Simulation summary

tetragonal tungsten silicide [I4/mmm], (1 1 0) surface, 6.9 Å film by GGA-PBE -> WF 4.3 eV [observed: WSi2 (I4/mmm): work function = 4.7 eV (approximate mid-value of reported values)]
HfWNi₄, (100)-oriented slab, about 8 Å thick ({001} on the underlying tetragonal axes) by SCAN -> WF 5.0 eV
WTe₂ (tungsten telluride), substitutional bismuth on the tungsten site (Bi_W) in a sheet, under -0.75% of biaxial strain in its plane, 14.3% Bi by GGA-PBE -> WF 4.3 eV
D0a NbNi₃, (1 0 0) surface, 4.2 Å film by LDA -> WF 4.7 eV
HfVN₂ [P-6m2], (11-20) surface, 5.9 Å film by GGA-PBEsol -> WF 3.8 eV
Rh₂Sn [Pnma], (0 1 0) surface, 6.3 Å film by revPBE -> WF 4.3 eV
Bi₂Sb₄Se₆Te₃, substitutional phosphorus on the selenium site (P_Se) (next to 3 Sb) in a sheet, 1 in 12 by GGA-PBE -> WF 5.5 eV
Ru2FeSi [Fm-3m], (110) surface, 6.3 Å film by GGA-PBE -> WF 4.7 eV
CrB-type zirconium monosilicide, (0 1 0) surface, 4.9 Å film by GGA-PBEsol -> WF 3.3 eV
LaIrNiAs2 [P4/nmm], (100) surface, 8.7 Å film by r²SCAN -> WF 4.1 eV
fluorite-type titanium dihydride, (1 1 1) surface, 12.8 Å film by PW91 -> WF 4.2 eV
orthorhombic NiGe [Pnma], (100) surface, 5.3 Å film by GGA-PBEsol -> WF 4.5 eV
Zr₂TiN₃ [P-3m1], (10-10) surface, 10.9 Å film by GGA-PBEsol -> WF 3.6 eV
TiS (titanium(II) sulfide) [P-6m2], (11-20) surface, 11.3 Å film by GGA-PBEsol -> WF 3.6 eV
AuGa [Pnma], (1 0 0) surface, 9.3 Å film by r²SCAN -> WF 4.4 eV
Hf₂VS₆ [C2/m], 2D sheet, 2 layers by PBE+D3(BJ) -> WF 5.9 eV
CuO (copper(II) oxide), (101)-oriented slab, about 8 Å thick, with S for the outermost O by GGA-PBE -> WF 5.3 eV
GaAlAsBi [R3m], (11-20) surface, 6.5 Å film by LDA -> WF 4.8 eV
As (arsenic) [Cmce], 2D sheet, 5 layers by rev-vdW-DF2 -> WF 4.6 eV [observed: As (amorphous): work function = 4.66 eV (300 K, photoelectric emission)]
VCoSi [Pnma], (1 0 0) surface, 5.9 Å film by GGA-PBEsol -> WF 4.9 eV
Ru₂PAs [Pmc2₁], (0 1 0) surface, 19.4 Å film by GGA-PBE -> WF 4.2 eV
NbH (niobium monohydride) [I4/mmm], (0 0 1) surface, 7.9 Å film by GGA-PBE -> WF 3.7 eV
L12 TiPt₃, (1 1 1) surface, 6.8 Å film by GGA-PBEsol -> WF 5.3 eV [observed: work function = 5.02 eV (single crystal, (111) face, ultraviolet photoelectron spectroscopy)]
Ti₃NbCN₃ [Cm], (0 1 0) surface, 7.5 Å film by WC -> WF 3.1 eV
CuAuSn, (001)-oriented slab, about 13 Å thick ({001} on the underlying tetragonal axes) by PW91 -> WF 4.5 eV
Sr₂Pb₃ [P4/mbm], (1 0 0) surface, 8.4 Å film by optB88-vdW -> WF 3.4 eV
HfNbC₂, (11-20)-oriented slab, about 8 Å thick ({110} on the underlying cubic axes) by GGA-PBEsol -> WF 3.7 eV
ScAg2 [I4/mmm], (100) surface, 3.6 Å film by GGA-PBE -> WF 3.8 eV
Co₂NiSi₆ [Immm], (1 0 0) surface, 7.5 Å film by GGA-PBE -> WF 5.0 eV
AuAg₃ [P6₃/mmc], (0001) surface, 9.6 Å film by PW91 -> WF 4.6 eV
CuAl₃ [C2/m], (0 1 0) surface, 5.6 Å film by GGA-PBE -> WF 4.3 eV
TiSnS4 [Cm], sheet, 1 layer by LDA (remark: doubtful) -> WF 6.5 eV